Computed values

Calculations on MoW2O9 in Cmmm (-0.5% isotropic strain within the (001) plane) with DFT-PBE yield a volume per atom of 15.2 Å³ per atom.
Calculations on In2Al2N3Sb in P3m1 with r2SCAN+D4 yield a D(E) averaged from about 0.2 eV below to about 0.2 eV above E_F of 0.121 states/eV per atom.
With PET-OMat-S (machine-learned potential), we obtain for HfNb2MoN4 in P2/m a volume per atom of 11.1 Å³ per atom.
Calculations on Ga2InP3 in P3m1 with PET-OMAD-S (machine-learned potential) yield a volume per atom of 21.9 Å³ per atom.
With r2SCAN+D3(BJ), we obtain for HfSn2S6 in P-3m1 (-1% isotropic strain within the (0001) plane) a theoretical bandgap energy of 1.46 eV.
With EAM (force field), we obtain for AlNi6Fe in P4/mmm a bulk modulus K of 141 GPa.
With MACE-MPA-0 (machine-learned potential), we obtain for ordered Mg0.5Zn0.5O in P-6m2 a volume per atom of 11.5 Å³ per atom.
Calculations on GeTeO4 in Cmmm (at 15 GPa) with PET-MAD-S 1.6 (machine-learned potential) yield a volume per atom of 11.1 Å³ per atom.
Calculations on CuMg2 in P6_222 ([1-100] axis strained uniaxially by +1%) with DFT-r2SCAN yield an average Poisson strain of -0.275 %.
Calculations on SrAl2ZrO6 in R32 (at 8 GPa) with MACE-MPA-0 (machine-learned potential) yield a volume per atom of 10.1 Å³ per atom.
With SevenNet-0 (machine-learned potential), we obtain for TiZnMnO4 in Imma (uniaxially strained by +1.5% along [001], zero transverse strain) a strain energy per atom of 1.639 meV per atom and a uniaxial stress σ (positive in tension) of 2.998 GPa.
With DFT (LDA), we obtain for SnPbSTe in R3m (-1.5% isotropic strain within the (0001) plane) a strain energy per atom of 3.387 meV per atom and an average in-plane stress (σ_xx + σ_yy)/2 (tensile > 0) of -1.321 GPa.
Calculations on PtLi2C2 in P-3m1 with DFT-r2SCAN yield a volume per atom of 13.3 Å³ per atom.
When BaTiO3 (Pm-3m) is measured, the Young's modulus is 120 GPa (cubic, ceramic, above Tc), the C11 is 214 GPa (cubic), the C12 is 140 GPa (cubic) and the C44 is 119 GPa (cubic). When BaTiO3 (tetragonal, P4mm) is measured, the shear modulus is 67 GPa (polycrystal, 293 K). With DFT-r2SCAN, we obtain for cubic BaTiO3 in Pm-3m a Hill-averaged shear modulus G_H of 120.2 GPa, a modulus of elasticity (Hill average) of 295.9 GPa, a C11 of 321.6 GPa, a C12 of 113.8 GPa and a C44 of 132.5 GPa.
With DFT (LDA), we obtain for B2 NiMn in Pm-3m (on the lattice of NiGa) a D(E) averaged from about 0.2 eV below to about 0.2 eV above E_F of 0.895 states/eV per atom, a ⟨v_F⟩ of 3.119 10⁵ m/s, a spin polarization near E_F of -50.77 % and a largest single-site spin moment (m_max) of 3.206 Bohr magnetons.
With WC, we obtain for VCrH in Cm (+4.5% biaxial strain in the (001) plane, other dimensions held) a D(E) averaged from about 0.2 eV below to about 0.2 eV above E_F of 0.666 states/eV per atom and a ⟨v_F⟩ of 2.692 10⁵ m/s.
Calculations on Co2Ir in P-3m1 with DFT-PBEsol (remark: not the ground state) yield a magnetic moment of 1.11 Bohr magnetons per atom.
With DFT-PBE, we obtain for ordered In0.25Ga0.25Al0.5Sb in P-42m a bulk modulus K of 45 GPa.
With PET-OMat-S (machine-learned potential), we obtain for CoMn3Te4 in P-3m1 (remark: not the ground state) a Hill-averaged shear modulus G_H of 25.55 GPa, a modulus of elasticity (Hill average) of 65.21 GPa, a C11 of 79.29 GPa, a C12 of 29.88 GPa, a C13 of 35.40 GPa and a C33 of 76.78 GPa.
With GW (G₀W₀@PBE), we obtain for CaLi2GeO4 in I-42m a theoretical bandgap energy of 6.70 eV.
Calculations on ordered Ge2.5Si0.5N4 in F-43m ([001] axis strained uniaxially by +1%) with DFT (LDA) yield a hole eff. mass (directional harmonic avg.) of 0.713 mₑ.
With DFT-PBEsol, we obtain for Ti2TaBa3O9 in Cmmm (uniaxially strained by +1% along [001], zero transverse strain) a theoretical bandgap energy of 0.00 eV.
Calculations on HfTi3O8 in P-42m with DFT-HSE06 yield a theoretical direct gap E_g,dir of 4.188 eV.
Calculations on MoFeB in Fmmm with DFT-PBE yield a maximum first-shell bond length around iron of 2.929 Å.
Calculations on Cd2SSe in R3m with optB86b-vdW+U yield a hole eff. mass (directional harmonic avg.) of 0.185 mₑ.
Calculations on MgZnTe2 in P-4m2 (+2% biaxial strain in the (001) plane) with DFT-PBEsol yield a softest optical mode frequency at q = 0 (negative if unstable) of 56.43 cm⁻¹, a one-third of the trace of the high-frequency dielectric tensor of 7.202 and a polarization-averaged long-wavelength refractive index of 2.684.
Calculations on Pb3STe2 in I4/mmm (+0.8% isotropic strain within the (001) plane) with DFT-r2SCAN yield a hole eff. mass (directional harmonic avg.) of 0.154 mₑ, a strain energy per atom of 1.482 meV per atom and an average in-plane stress (σ_xx + σ_yy)/2 (tensile > 0) of 0.931 GPa.
When Te (P3121) is measured, the volume is 33.99 Å³/atom (diffraction). Calculations on t-Te with PBE+D3(BJ) yield a volume per atom of 32.0 Å³ per atom.
With r2SCAN+D3(BJ), we obtain for W2Mo2Se7Te in Pm a volume per atom of 21.2 Å³ per atom.
Calculations on MgGeO2 in Cm with DFT (LDA) yield a hole eff. mass (directional harmonic avg.) of 1.812 mₑ.
With r2SCAN+rVV10, we obtain for MoSnS4 in P3m1 a heat of formation of -0.58 eV atom⁻¹.
With PET-OMAD-S (machine-learned potential), we obtain for In2Pt8P in P4/mmm a heat of formation of -0.43 eV atom⁻¹.